At the r2SCAN level, Ag₂Au₂SnGeO₄ (space group P-1, #2) (2/2 superlattice) shows a volumetric mass density of 8.643 g/cm^3, an average distance from each atom to its closest neighbor of 2.036 angstrom, an a-axis lattice constant of 6.068 angstrom, a cell length b of 6.122 angstrom, a c of 9.041 angstrom and a Ge–neighbour distance averaged over the 2 closest atoms of 1.902 angstrom.
According to SCAN0, CsRb₂Au₃As₂ (cesium rubidium gold arsenide) (space group R-3m, #166) has a computed energy band gap of 2.64 eV.
At the rMS-RPBEl level, the V-Fe-Ni-Pt compound VFeNiPt (space group P4/mmm, #123) (1/1 superlattice) (remark: doubtful) shows a net magnetic moment μ of 0.21 μ_B/atom.
According to r2SCAN, a sheet of Mn2Ga2Se5 (two layers, parallel, Se over Ga) (remark: doubtful) has a spin polarization near EF of 72.11 %.
At the PBEsol+DMFT level, the Ta-Ti compound TaTi (space group P-3m1, #164) (2/2 superlattice) shows a largest persistent d-electron local moment in the paramagnet of 0.190 Bohr magnetons, a maximum equal-time d-shell moment of 1.660 Bohr magnetons and a QP mass enhancement of 1.120.
At the optB88-vdW level, Sr₂Sb₂O₄BrCl (space group Pm, #6) (1/1 superlattice) shows a me* of 0.94 m_0.
At the r2SCAN level, ZrCrV₄C₂ (zirconium chromium vanadium carbide) (space group C2/m, #12) (2/2 superlattice) shows a Zr–neighbour distance averaged over the 15 closest atoms of 2.823 angstrom and a Cr–neighbour distance averaged over the 15 closest atoms of 2.707 angstrom.
At the BEEF-vdW level, the Nb-Mo-Cu compound Nb₂MoCu (space group P4/mmm, #123) shows a D(E) averaged from about 0.4 eV below to about 0.4 eV above EF of 0.804 states/eV per atom.
At the LDA level, HfTiO (space group P2/c) (2 + 2 superlattice) shows a D(E) averaged from about 0.4 eV below to about 0.4 eV above EF of 0.371 states/eV per atom.
At the PBEsol level, FePtMn₂Co₂Ni₂ (space group Amm2, #38) (1/1 superlattice) shows a formation enthalpy of 0.03 eV/atom.
According to OFR2, the Ta-W-Ru compound Ta₄WRu (space group P4/mmm, #123) has a D(E) averaged from about 0.4 eV below to about 0.4 eV above EF of 0.560 states/eV per atom.
According to r2SCAN, BaSrCuO₃ (barium strontium copper oxide) (space group Pmmm, #47) (1/1 superlattice) has a formation enthalpy of -2.21 eV/atom.
According to EAM (force field), Pt2Ag5Au5 (space group Pmma) (2 + 2 superlattice) has an average volume per atom of 16.5 A^3/atom.
Measurements on CsGeI3 (R3m) find a volume of 42.79 Å³/atom (293 K, diffraction). At the PET-OMat-S (machine-learned potential) level, CsGeI₃ (space group R3m, #160) shows an average volume per atom of 46.2 A^3/atom.
At the PBEsol level, AgAuAl2S4 (space group P3m1) (2 + 2 superlattice) shows an average volume per atom of 17.8 A^3/atom.
Measurements on CdSe (P63mc) find a volume of 28.05 Å³/atom (diffraction). At the LDA level, zincblende CdSe (space group F-43m, #216) shows an average volume per atom of 27.0 A^3/atom.
At the WC level, LaNi2In (space group Pmma) shows a D(E) averaged from about 0.4 eV below to about 0.4 eV above EF of 0.677 states/eV per atom.
According to HSE06, TaMoVCrC₂ (space group Pm, #6) (2/2 superlattice) has a computed energy band gap of 0.00 eV.
At the PBEsol level, TiCo₂As₂ (titanium cobalt arsenide) (space group P-3m1, #164) (remark: doubtful: the average over energy may be far from the value at the Fermi level itself, and can even change the other way) shows a D(E) averaged from about 0.4 eV below to about 0.4 eV above EF of 0.846 states/eV per atom.
At the r2SCAN level, B2AsP (space group P-4m2) (4 + 4 superlattice) shows an average volume per atom of 12.7 A^3/atom.
According to PET-OMat-S (machine-learned potential), the Mo-W compound MoW₃ (space group Immm, #71) has a formation enthalpy of -0.01 eV/atom.
According to PBEsol, the V-W-Ni compound VWNi₈ (space group Pmmm, #47) (1/1 superlattice) (remark: doubtful: the average over energy may be far from the value at the Fermi level itself, and can even change the other way) has a D(E) averaged from about 0.4 eV below to about 0.4 eV above EF of 1.391 states/eV per atom.
At the r2SCAN level, GdInO₃ (gadolinium indium oxide) (space group P3m1, #156) (1/1 superlattice) shows a formation enthalpy of -2.69 eV/atom.
According to r2SCAN, Sc₂Co₃Ir₃B₄ (scandium cobalt iridium boride) (space group P6/mmm, #191) (1/1 superlattice) (remark: doubtful) has a formation enthalpy of -0.53 eV/atom.